Computed values

tetragonal InCoTiTa [P4mm, tetragonal], lattice parameters set to HfTiCoIn values by PBEsol+SOC -> magnetization M 0.25 μB per atom
Mg2CdS2Te [P3m1] by r2SCAN -> volume per atom 21.2 Å3/atom
monoclinic SnPt4Zr4GeSi2 [Pm, monoclinic], -1.2% uniaxial deformation along [001] by PBE0-1/3 -> calculated minimum direct energy gap 2.518 eV
hexagonal GaNi6Mn [P-6m2, hexagonal] by PBEsol -> N(E) within ~0.2 eV of E_F 1.157 states/eV per atom, spin polarization near the Fermi level -25.45 %, largest on-site spin moment 3.068 Bohr magnetons
orthorhombic tridymite (silica) [C2221, orthorhombic], +0.8% equibiaxial strain in (010) by HSE06 -> distance from Si to its farthest first-shell neighbor 1.609 Å, (010) out-of-plane strain -0.238 %
Sb4SSe3Te2 [R3m] by rev-vdW-DF2 -> E_f -0.22 eV per atom
orthorhombic Cu3Pt2Co [Pmmm, orthorhombic] by PBEsol -> E_f -0.07 eV per atom
Ba2SnTeS6 [Pmn21] by LAK -> hole effective mass (harmonic mean over directions) 0.953 m₀
monoclinic VWS4 [Cm, monoclinic] by TASK -> N(E) within ~0.2 eV of E_F 0.397 states/eV per atom
rhombohedral ZnScInO4 [R3m, rhombohedral], -2% equibiaxial strain in (0001) by optB86b-vdW -> hole effective mass (harmonic mean over directions) 1.618 m₀
orthorhombic ZnPd4La [Cmmm, orthorhombic] by r2SCAN -> unit-cell parameter a 5.548 Å, lattice constant b 8.779 Å, cell parameter along the c axis 4.467 Å, theoretical density 9.617 g cm⁻³, mean NN distance 2.675 Å, shortest interatomic distance involving Pd 2.596 Å
LaAgO [P4/nmm] by MACE-MPA-0 (machine-learned potential) (remark: without LO-TO splitting) -> highest Γ-point phonon frequency 404 cm⁻¹
TaPtCoZn [F-43m] by r2SCAN (remark: not the ground state) -> elastic modulus C12 188.9 GPa, elastic modulus C44 128.9 GPa, largest on-site spin moment 1.695 Bohr magnetons, Poisson's ratio ν_H in the Hill approximation 0.345, polycrystalline longitudinal sound velocity 4.617 km/s, polycrystalline shear wave velocity 2.243 km/s
rhombohedral SnCr2NiO6 [R3, rhombohedral], +1.5% equibiaxial strain in (11-20) by r2SCAN -> magnetization M 0.40 μB per atom
rhombohedral SnZn2SiO6 [R3, rhombohedral] by PBEsol -> volume per atom 9.8 Å3/atom
orthorhombic TaGa2PO8 [Cmmm, orthorhombic], pressure: 6 GPa by PBEsol -> B_0 254 GPa
tetragonal Pt5ScSb [P4/mmm, tetragonal] by PBEsol+SOC -> volume per atom 17.0 Å3/atom
Fe2RuAl3 [P4/mmm] by PBEsol+SOC -> magnetization M 0.47 μB per atom
trigonal PbCa2Cl6 [P-31m, trigonal] by PBEsol+D3(BJ) -> lowest ω_opt(Γ) (< 0 if imaginary) -37.70 cm⁻¹
tetragonal AlAgGeS4 [I-4, tetragonal], -1% uniaxial deformation along [001] by HSE06 -> calculated minimum direct energy gap 3.459 eV, hole effective mass (harmonic mean over directions) 1.202 m₀, optical transition energy (median) 6.911 eV
orthorhombic WV2Ti [Immm, orthorhombic] by PBEsol -> N(E) within ~0.2 eV of E_F 1.351 states/eV per atom, average electron speed at the Fermi level 3.204 10⁵ m/s, G_VRH 68.70 GPa, VRH-averaged elastic modulus E 184.2 GPa, Poisson's ratio ν_H in the Hill approximation 0.341, polycrystalline longitudinal sound velocity 5.450 km/s
Zr12Al5InN6 [P-62m] by vdW-DF2 (remark: doubtful: it includes the strain energy of another functional's geometry) -> E_f -1.03 eV per atom
hexagonal InAu3Cu3Ag [P-6m2, hexagonal], pressure: 9 GPa by HSE06 -> N(E) within ~0.2 eV of E_F 0.174 states/eV per atom
cubic BiNaCs2Br6 [Fm-3m, cubic] by PBEsol -> effective mass of electrons 0.41 m₀
orthorhombic silver antimony telluride [Cmmm, orthorhombic] by HSE06 -> volume per atom 27.8 Å3/atom; vs experiment: AgSbTe2 (P4/mmm): volume 27.91 Å³/atom (293 K, diffraction)
tetragonal TaHfK2O6 [P4/mmm, tetragonal], 67% unlike-species pairs, P4/mmm ordering by PBEsol -> N(E) within ~0.4 eV of E_F 0.511 states/eV per atom, relative energy E_rel (reference: Fm-3m ordering) 8.895 meV/atom
Au7Mn2 [P-31m] by r2SCAN (remark: not the ground state) -> E_f -0.12 eV per atom
monoclinic PbGeBr4 [C2/m, monoclinic] by LDA -> E_f -1.01 eV per atom
tetragonal BiSnAg [P42/mmc, tetragonal] by r2SCAN -> calculated E_g 0.00 eV
tetragonal cobalt digermanide [P42/mnm, tetragonal] by AM05 -> N(E) within ~0.2 eV of E_F 0.493 states/eV per atom
orthorhombic MnK2S2 [Ibam, orthorhombic], +1.5% uniaxial deformation along [100] by r2SCAN -> magnetization M 1.00 μB per atom
tetragonal InNb3 [P4/mmm, tetragonal] by vdW-DF2 -> elastic modulus C33 141.8 GPa, elastic modulus C44 57.30 GPa, Poisson's ratio ν_H in the Hill approximation 0.321, polycrystalline longitudinal sound velocity 4.777 km/s, polycrystalline shear wave velocity 2.452 km/s, Debye temperature from elastic constants 299.6 K